Calculated properties

SnSi7 (I-42m), -2% biaxial strain in the (001) plane / DFT-r2SCAN / volume: 21.1 Å³ per atom
scheelite-type LuVO4 (I41/a, #88), at 5 GPa / rev-vdW-DF2 / volume: 11.1 Å³ per atom [experiment: LuVO4 (I41/amd) at ambient pressure: volume = 12.80 Å³/atom (298 K, diffraction)]
Cs2RhClBr5 (I4mm) / DFT-PBEsol / volume: 31.6 Å³ per atom
LaPdCuGa (R3m, #160) / vdW-DF-cx / volume: 19.7 Å³ per atom
Ga2TeS (R3m), at 1 GPa / HSE06+D3(BJ) / volume: 24.1 Å³ per atom
AgPt2Zn (I-4m2, #119) / DFT-PBEsol / volume: 15.0 Å³ per atom
YTaN2 (R-3m, #166) / BLYP / volume: 12.7 Å³ per atom
SrCa2O3 (P-3m1, #164), at 6 GPa / MACE-MPA-0+D3(BJ) (machine-learned potential) / volume: 14.1 Å³ per atom
In2Al2PAs3 (P3m1, #156), +2.4% equibiaxial strain in (10-10) / DFT-r2SCAN / volume: 25.7 Å³ per atom
CdHg4SeTe4 (R3m, #160), +1.5% equibiaxial strain in (11-20) / DFT-r2SCAN / volume: 34.8 Å³ per atom
GaAl3P3As (P3m1, #156) / GFN1-xTB (tight binding) / volume: 21.7 Å³ per atom
TaMoSe2Te2 (P3m1, #156), -1.6% equibiaxial strain in (0001) / rVV10 / volume: 24.2 Å³ per atom
LaAu2ZnGa2 (P-3m1, #164) / WC / volume: 19.6 Å³ per atom
BeHg3TeS3 (R3m, #160), -1.6% strain applied along the [1-100] axis / mBEEF / volume: 24.9 Å³ per atom
SiGe (P3m1, #156) / GFN1-xTB (tight binding) / volume: 23.1 Å³ per atom
Cd3Zn2Te5 (I-4m2, #119) / r2SCAN+rVV10 / volume: 31.9 Å³ per atom
HfZr2TiO8 (Pm, #6), +2% equibiaxial strain in (001) / DFT-PBEsol / volume: 19.9 Å³ per atom
Nb6Cu5Rh (C2/m) / DFT-PBEsol / volume: 14.6 Å³ per atom
Sc2O2S (P-3m1, #164), -3% strain applied along the [0001] axis / DFT-PBEsol / volume: 13.1 Å³ per atom [experiment: unstrained Sc2O2S (P63/mmc): volume = 13.43 Å³/atom (diffraction)]
9R-BaSiO3, -3% strain applied along the [1-100] axis / r2SCAN+D4 / volume: 11.6 Å³ per atom
rock-salt HfN (Fm-3m, #225) / TM / volume: 11.4 Å³ per atom [experiment: volume = 11.53 Å³/atom (diffraction)]
Mo4Ru3Al (P4/mmm, #123) / DFT (LDA) / volume: 14.3 Å³ per atom
CIN (R3m, #160), at 3 GPa / PET-MAD-S 1.6+D3(BJ) (machine-learned potential) / volume: 21.0 Å³ per atom
L10 MnPd, -2.25% strain applied along the [110] axis / TM / volume: 14.2 Å³ per atom [experiment: unstrained MnPd (P4/mmm): volume = 14.84 Å³/atom (diffraction)]
K2NaBi (F-43m) / DFT (LDA) / volume: 32.1 Å³ per atom
SrMgSb (I4/mmm, #139) / DFT-r2SCAN / volume: 29.7 Å³ per atom
ScZrGe2As2 (P4mm) / DFT-HSE06 / volume: 18.9 Å³ per atom
Sc2S2Se (R-3m, #166) / PET-OMat-S+D3(BJ) (machine-learned potential) / volume: 21.7 Å³ per atom
Sc2Cl2I3Br (P1, #1) / HSE06+D3 / volume: 35.8 Å³ per atom
YTi2Ir2 (Fmmm) / DFT-PBEsol / volume: 18.8 Å³ per atom
Pb3HgS2Te2 (P3m1, #156) / DFT-HSE06 / volume: 37.7 Å³ per atom
HgGaBr4 (P-1, #2), at 1.5 GPa / rVV10 / volume: 29.0 Å³ per atom